DFT results

According to HSE06 hybrid DFT, BiTeF (P3m1) has a calculated direct band gap of 1.69 eV.

According to HSE06 hybrid DFT, Rb3GeSe3 (C2/m) has a calculated direct band gap of 2.80 eV.

At the HSE06 hybrid DFT level, K$_2$LaNbO$_6$ (P-42$_1$m) shows a calculated direct band gap of 5.11 eV.

At the HSE06 hybrid DFT level, KRhF4 (Cmcm) shows a calculated direct band gap of 2.59 eV.

According to HSE06 hybrid DFT, NaLiBa2F6 (Fm-3m) has a calculated direct band gap of 8.48 eV.

At the r²SCAN+U+rVV10 level, W$_4$MnI$_{14}$ (Cm) shows a calculated direct band gap of 2.28 eV.

At the HSE06 hybrid DFT level, Sb$_6$O$_{13}$ (Cm) shows a calculated direct band gap of 3.25 eV.

According to r²SCAN+rVV10, K2AgBSe4 (P-1) has a calculated direct band gap of 1.99 eV.

According to HSE06 hybrid DFT, Al$_2$NaOF$_5$ (P4/mmm) has a calculated direct band gap of 7.44 eV.

At the HSE06 hybrid DFT level, AgI (P3m1) shows a calculated direct band gap of 2.63 eV. Experiment gives AgI (P63mc) a band gap of 2.8 eV.

At the HSE06 hybrid DFT level, orthorhombic barium nickel oxide BaNiO2 (Cmcm) shows a calculated direct band gap of 2.68 eV.

At the r²SCAN+rVV10 level, NaOH·2H$_2$O (Pmm2) shows a calculated direct band gap of 4.34 eV.

According to HSE06 hybrid DFT, Ba2Mg(BO3)2 (R-3m) has a calculated direct band gap of 6.75 eV.

According to DFT (PBE), LuSI (R-3m) has a calculated direct band gap of 2.97 eV.

According to HSE06 hybrid DFT, AlGeSbO$_6$ (P312) has a calculated direct band gap of 3.36 eV.

At the HSEsol level, CsLuSiS4 (P212121) shows a calculated direct band gap of 4.00 eV, a mass per unit volume of 4.28 g/cc and a decomposition energy (negative if stable) of -31 meV atom⁻¹.

According to HSE06 hybrid DFT, S8O (Pca21) has a calculated direct band gap of 3.16 eV.

According to HSE06 hybrid DFT, Sn$_3$RbAs$_3$ (Cmc2$_1$) has a calculated direct band gap of 1.45 eV.

According to HSE06 hybrid DFT, MnBa$_2$IF$_5$ (C2/m) has a calculated direct band gap of 5.19 eV and a mass per unit volume of 5.02 g/cc.

According to HSE06 hybrid DFT, MnTcO3 (R-3) has a calculated direct band gap of 2.97 eV, a mass per unit volume of 5.91 g/cc and a decomposition energy (negative if stable) of -9 meV atom⁻¹.

At the HSE06 hybrid DFT level, MgPbRb$_2$Cl$_6$ (Fm-3m) shows a calculated direct band gap of 5.13 eV.

At the r²SCAN+U level, TiFeBa$_2$O$_6$ (R-3m) shows a calculated direct band gap of 1.78 eV.

According to r²SCAN+rVV10, Pa$_2$AgRbSe$_6$ (P-31m) has a calculated direct band gap of 1.49 eV.

At the r²SCAN+rVV10 level, Hg3AlO2F6 (R-3m) shows a calculated direct band gap of 0.76 eV.

At the HSE06 hybrid DFT level, wurtzite CoO shows a calculated direct band gap of 2.22 eV and a mass per unit volume of 5.22 g/cc. As measured, CoO (fcc, Fm-3m) has a density of 6.45 g/cm³.

According to HSE06 hybrid DFT, Hf$_2$MgO$_5$ (Imm2) has a calculated direct band gap of 5.40 eV, a mass per unit volume of 8.22 g/cc and a decomposition energy (negative if stable) of 123 meV atom⁻¹.

According to HSE06 hybrid DFT, Ho$_4$Ba$_3$O$_9$ (R32) (remark: 4f levels left out) has a calculated direct band gap of 4.81 eV.

At the HSE06 hybrid DFT level, SnRb$_2$As$_2$ (Ibam) shows a calculated direct band gap of 1.76 eV and a mass per unit volume of 3.94 g/cc.

At the HSE06 hybrid DFT level, CsCl-type TlF (Pm-3m) shows a calculated direct band gap of 2.92 eV, a mass per unit volume of 9.37 g/cc and a decomposition energy (negative if stable) of 146 meV atom⁻¹. As measured, TlF (orthorhombic, Pbcm) has a density of 8.36 g/cm³.

According to vdW-DF-cx, NbPb$_2$NaO$_5$ (P4mm) has a calculated direct band gap of 2.10 eV.

According to HSE06 hybrid DFT, PbBaI$_4$ (R-3m) has a calculated direct band gap of 3.51 eV.

At the HSE06+D3 level, (PCl3)(BrCl) (P1) shows a calculated direct band gap of 3.73 eV and a mass per unit volume of 2.20 g/cc.